zinc-blende cadmium selenide [F-43m, no. 216]; SCAN; mean electron effective mass: 0.09 electron masses [measured: CdSe (F-43m): electron mass = 0.119 m_e (film, doped, 10.5 nm, 4.2 K, cyclotron resonance)]
Bi1 In2 Pt4 Sb1 Ti4 [I-4, no. 82]; r²SCAN; formation energy: -0.81 eV per atom
Pb2SnSTe2 [P-3m1]; PET-OMat-S (machine-learned potential) (remark: without LO-TO splitting); highest zone-center phonon frequency: 172 cm⁻¹
manganese silver sulfide (MnAg3S4) [I-42m, no. 121]; HSE; net magnetic moment: 0.25 μB per atom
ordered Cd0.25Hg0.75Te [Amm2, no. 38]; r²SCAN; lowest optical phonon at the zone centre (negative if imaginary): 16.33 cm⁻¹
MgPbTi2O6 [Pmm2]; GGA-PBEsol; elastic Debye temperature: 293.4 K
Cd1 Mg1 S1 Se2 Zn1 [Cc, no. 9], +1.5% uniaxial deformation along [010], cell otherwise fixed; GGA-PBEsol; lowest optical phonon at the zone centre (negative if imaginary): 47.08 cm⁻¹; mean electronic relative permittivity: 6.085; long-wavelength refractive index (mean over directions): 2.467
intermetallic Fe7Ni [Im-3m, no. 229]; SevenNet-0 (machine-learned potential); lowest optical phonon at the zone centre (negative if imaginary): 65.37 cm⁻¹
ordered Ba0.5Sr0.5CaOTe [P3m1, no. 156], (0001) biaxial strain, ε = +2.4%; GGA-PBEsol; lowest optical phonon at the zone centre (negative if imaginary): 47.82 cm⁻¹; mean electronic relative permittivity: 4.728; long-wavelength refractive index (mean over directions): 2.174; birefringence (extraordinary less ordinary index): -0.032
In4GaP4As [I-4m2], at 0.5 GPa; HSE (remark: without LO-TO splitting); highest zone-center phonon frequency: 349 cm⁻¹
ordered W0.75Mo0.25 [Pm-3n, no. 223]; PET-OMAD-S (machine-learned potential); formation energy: 0.13 eV per atom
intermetallic AgZr3 [P-6m2, no. 187]; HSE; computed band gap: 0.00 eV
As1 I1 Ra2 [R-3m, no. 166], -1% [11-20] uniaxial strain; PET-MAD-S 1.6 (machine-learned potential); volume: 47.0 Å³ per atom
F5 Se2 Si1 [C2/m, no. 12], +1.5% [100]/[010] shear strain; rVV10; density of states within about 0.2 eV of the Fermi level: 0.137 states/eV per atom; energy relative to the unstrained cell: 0.335 meV/atom; shear stress: 0.443 GPa
Mn2Ru4Al3In3 [I4/mmm]; r²SCAN; lowest optical phonon at the zone centre (negative if imaginary): 61.26 cm⁻¹
HfZr2Co6Sn3 [Immm]; PET-OMat-S (machine-learned potential) (remark: without LO-TO splitting); highest zone-center phonon frequency: 219 cm⁻¹
LiNiBr4 [I-4]; HSE (remark: not the ground state); volume: 33.4 Å³ per atom
intermetallic LiZrCu4 [F-43m, no. 216], +4.5% [110]/[001] shear strain; PET-MAD-S 1.6 (machine-learned potential) (remark: without LO-TO splitting); highest zone-center phonon frequency: 377 cm⁻¹
intermetallic Zr2MoIn [P4/mmm, no. 123]; HSE; elastic Debye temperature: 291.4 K
intermetallic NbRuNiAl [I-4m2, no. 119]; GGA-PBEsol (remark: without LO-TO splitting); highest zone-center phonon frequency: 340 cm⁻¹
scandium sulfide (Sc2S) [P4/nmm, no. 129]; vdW-DF2; volume: 21.5 Å³ per atom
B2 Ge1 Mo6 [P312, no. 149]; HISS; density of states within about 0.4 eV of the Fermi level: 0.342 states/eV per atom; highest zone-centre vibration of the computed cell: 662.9 cm⁻¹; energy of mixing from Mo2Ge and Mo2B in the P-31m structure: 180.1 meV/atom
yttrium scandium vanadium oxide (YScV2O8) [I-4, no. 82], (001) biaxial strain, ε = -1.5%; GGA-PBEsol; static dielectric constant: 20.3
intermetallic Zn3IrAu2 [P4/mmm, no. 123]; GGA-PBEsol; density of states within about 0.2 eV of the Fermi level: 0.249 states/eV per atom
ordered Mg0.5Cd0.25Zn0.25Te [Amm2, no. 38]; r²SCAN+D3(BJ); lowest optical phonon at the zone centre (negative if imaginary): 30.34 cm⁻¹; mean electronic relative permittivity: 6.175; long-wavelength refractive index (mean over directions): 2.485
B4 In1 Sb5 [Imm2, no. 44]; PET-OMAD-S (machine-learned potential); volume: 20.3 Å³ per atom
intermetallic PdCu [R-3m, no. 166]; r²SCAN+rVV10 (remark: doubtful: it includes the strain energy of another functional's geometry); energy relative to the CsCl type structure: 39.80 meV/atom
beryllium magnesium cadmium telluride (BeMg2CdTe4) [P-42m, no. 111]; GGA-PBEsol; formation energy: -0.56 eV per atom
Ga2 Ge1 Se1 [I-42d, no. 122], same cell size and shape as Ga2GeS; DD-r²SCANH; computed smallest direct gap: 1.720 eV
intermetallic NiPdIn4 [P4/mmm, no. 123]; DFT-LDA; formation energy: -0.31 eV per atom
MgCdSnS3 [P3m1], +0.5% biaxial strain in the (11-20) plane; PET-OMat-S (machine-learned potential); energy relative to the unstrained cell: 0.315 meV/atom; mean in-plane stress, positive in tension: 0.510 GPa
2H-tungsten disulfide [P6_3/mmc, no. 194], pressurized to 4.5 GPa; HSE06+D3(BJ); computed smallest direct gap: 2.341 eV [measured: WS2 (P63/mmc) at ambient pressure: smallest direct gap = 1.97 eV (spectroscopic ellipsometry)]